{"compound": "Co4Pd", "space_group": "I4/m", "system": "(100) surface", "method": "r2SCAN+rVV10", "surface energy γ [J/m2]": 2.6}
{"compound": "RhRu2O6", "space_group": "C2/m", "method": "r2SCAN", "net magnetic moment μ [μ_B/atom]": 0.0}
{"compound": "CaBe5P4", "space_group": "P2/m", "system": "(101) surface plane", "method": "r2SCAN", "surface energy γ [J/m2]": 0.7}
{"compound": "Al3B", "space_group": "P2/m", "method": "r2SCAN", "net magnetic moment μ [μ_B/atom]": 0.0}
{"compound": "titanyl nitrate (TiO(NO3)2)", "space_group": "P-42_1c", "method": "r2SCAN+rVV10", "net magnetic moment μ [μ_B/atom]": 0.0}
{"compound": "Nb8Mn12Be3Zn", "space_group": "P2/m", "system": "(011) surface plane, spin-restricted", "method": "PBEsol", "surface energy γ [J/m2]": 3.1}
{"compound": "Sm4EuNi3C", "space_group": "P2_1/m", "method": "r2SCAN", "D_calc [g/cm^3]": 7.70, "energy relative to the most stable decomposition products [meV atom⁻¹]": 87, "DOS at EF [per eV per atom]": 0.63}
{"compound": "Sr2LaO3", "space_group": "R-3m", "method": "r2SCAN", "formation energy [eV per atom]": -2.9}
{"compound": "Sr2MnN3", "space_group": "Cmcm", "method": "r2SCAN", "net magnetic moment μ [μ_B/atom]": 0.0}
{"compound": "In2AlTe3", "space_group": "C2/m", "system": "light: sun, lifetime: 1, gap: HSE06, bands: semilocal", "method": "a photovoltaic cell's simulation (drift-diffusion, with HSE06's gap and AMSET on r2SCAN's bands)", "PCE under solar illumination [%]": 13.9, "PV cell open circuit voltage under solar irradiation [V]": 0.72, "Jsc/Pin under sunlight [mA/W]": 255, "J–V curve fill factor under solar irradiation [%]": 76}
{"compound": "Ni8Pt", "space_group": "I4/mmm", "method": "r2SCAN", "shear modulus G [GPa]": 104, "Young's modulus [GPa]": 271}
{"compound": "dicobalt silicide (Co2Si)", "space_group": "Pnma", "method": "r2SCAN", "D_calc [g/cm^3]": 7.74, "cohesive energy [eV per atom]": 5.02, "DOS at EF [per eV per atom]": 0.472, "measured": "density = 7.28 g/cm³ (273 K)"}
{"compound": "NaGaSe2", "space_group": "I4/mcm", "system": "(100) surface plane", "method": "r2SCAN+rVV10", "surface energy γ [J/m2]": 0.3}
{"compound": "Ti2NiAl3", "space_group": "P6_3/mmc", "method": "r2SCAN", "D_calc [g/cm^3]": 4.40, "cohesive energy [eV per atom]": 4.68, "DOS at EF [per eV per atom]": 0.55}
{"compound": "MnFe3In3GaO12", "space_group": "C2/c", "method": "r2SCAN+U", "maximum local moment m_max [Bohr magnetons]": 3.94, "saturation magnetization [T]": 0.05, "energy advantage of parallel spin alignment over the best alternative arrangement [meV per magnetic atom]": -65}
{"compound": "BiRhO3", "space_group": "Fd-3m", "method": "r2SCAN", "D_calc [g/cm^3]": 9.13, "energy relative to the most stable decomposition products [meV atom⁻¹]": 87, "cohesive energy [eV per atom]": 4.24, "DOS at EF [per eV per atom]": 0.54}
{"compound": "AcNiSb", "space_group": "F-43m", "system": "(100) surface plane, spin-restricted", "method": "r2SCAN", "ionization potential (IP) [eV]": 3.3}
{"compound": "CrSbO3", "space_group": "Pnma", "method": "r2SCAN+U", "net magnetic moment μ [μ_B/atom]": 0.0}
{"compound": "Ni3Ir7", "space_group": "C2/m", "method": "r2SCAN", "shear modulus G [GPa]": 158, "Young's modulus [GPa]": 405}
{"compound": "Ag2Cu(SO4)F2", "space_group": "Cm", "system": "(010) surface plane", "method": "r2SCAN", "ionization potential (IP) [eV]": 6.3}
{"compound": "NbNi", "space_group": "Pnma", "system": "no spin", "method": "r2SCAN", "D_calc [g/cm^3]": 8.72, "cohesive energy [eV per atom]": 5.67, "DOS at EF [per eV per atom]": 0.752}
{"compound": "DyNiPtO4", "space_group": "C2", "method": "r2SCAN+U", "remark": "4f levels left out", "computed energy gap [eV]": 0.6}
{"compound": "Bi2SnO6", "space_group": "P312", "method": "derived from AFQMC on cohesion (with the RPA's size correction)", "correlation part of the cohesive energy [eV per atom]": 2.54}
{"compound": "Ti3MnFe2C", "space_group": "Fd-3m", "method": "r2SCAN", "maximum local moment m_max [Bohr magnetons]": 2.41, "saturation magnetization [T]": 0.53, "absolute value of the spin polarization at EF [%]": 20, "energy advantage of parallel spin alignment over the best alternative arrangement [meV per magnetic atom]": 72}
{"compound": "CaLaCoRuO6", "space_group": "P2_1", "method": "r2SCAN+U", "bulk modulus [GPa]": 159}
{"compound": "BiCuP2Se6", "space_group": "R-3", "method": "HSE06", "computed energy gap [eV]": 1.7, "measured": "BiCuP2Se6 (P-31c): band gap = 1.2 eV (powder, 295 K, diffuse reflectance)"}
{"compound": "hexagonal perovskite Ba5Ta4O15", "system": "(0001) surface plane", "method": "r2SCAN", "ionization potential (IP) [eV]": 5.0}
{"compound": "Mg3VN2Se2", "space_group": "P2_1/c", "method": "r2SCAN+rVV10", "computed min. direct gap [eV]": 0.41}
{"compound": "AgAuIn2Te4", "space_group": "P-42m", "method": "r2SCAN", "D_calc [g/cm^3]": 6.26, "energy relative to the most stable decomposition products [meV atom⁻¹]": 10, "cohesive energy [eV per atom]": 2.87}
{"compound": "Co3RhIrPt", "space_group": "R3", "method": "r2SCAN", "net magnetic moment μ [μ_B/atom]": 1.3}
{"compound": "K2TiSe3", "space_group": "Cmc2_1", "method": "r2SCANh", "formation energy [eV per atom]": -1.5}
{"compound": "Li2YMn2Zr2N6H", "space_group": "Cm", "method": "r2SCAN", "D_calc [g/cm^3]": 5.01, "energy relative to the most stable decomposition products [meV atom⁻¹]": 115, "cohesive energy [eV per atom]": 5.16}